{"formula": "Ir7Mg4As6", "sg": "#229", "xc": "DFT (PBE)", "volume [Å³/atom]": 16.1, "experiment": "volume = 15.53 Å³/atom (diffraction)"}